Calculated properties

Q: What does r²SCAN give for orthorhombic CsNbB2O6 (space group Pmn2_1)?
A: The volume is 14.8 Å³ per atom.
Experimentally, it has a volume of 14.58 Å³/atom (diffraction).

Q: What does Boltzmann equation in r²SCAN+rVV10 give for monoclinic Ba3Cd2P4 (space group C2/m) (remark: without scattering by electrons)?
A: The ratio of the best direction's lattice thermal conductivity to the worst's at 300 K by the Boltzmann equation in r2SCAN is 1.50, the lattice thermal conductivity in its worst direction at 300 K by the Boltzmann equation in r2SCAN is 1.97 W/(m K) and the mean lattice thermal conductivity at 300 K by the Boltzmann equation in r2SCAN is 2.40 W/(m K).

Q: What does r²SCAN give for tetragonal MgZrBi (space group P4/nmm)?
A: The density is 7.50 g/cm³, the energy above competing phases is 230 meV/atom, the cohesive energy is 3.44 eV/atom and the states at Fermi level is 0.56 per eV per atom.

Q: What does time-dependent r²SCAN give for tetragonal MnFeGa2 (space group P4/mmm)?
A: The main peak of electron energy loss by TDDFT is 17.5 eV.

Q: What does PBE0 give for rhombohedral AuSbF6 (space group R-3)?
A: The calculated least direct gap is 3.43 eV, the density is 4.63 g/cm³ and the energy above competing phases is 24 meV/atom.

Task: estimate the r²SCAN result for cubic Nb6RhPd (space group Pm-3).
Answer: mean ε2 of the transitions between bands from 800 to 2500 nm 73.3, mean absorption of a small sphere in water from 700 to 1350 nm 2.7 μm² per μm³ and mean absorption of a small sphere in water from 400 to 700 nm 9.6 μm² per μm³

Task: estimate the r²SCAN result for orthorhombic Ca3Hf2O7 (space group Cmc2_1).
Answer: bulk modulus 150 GPa

Q: What does r²SCAN+rVV10 give for the (103) surface of tetragonal yttrium oxyselenide (space group I4/mmm)?
A: The surface energy is 1.04 J/m².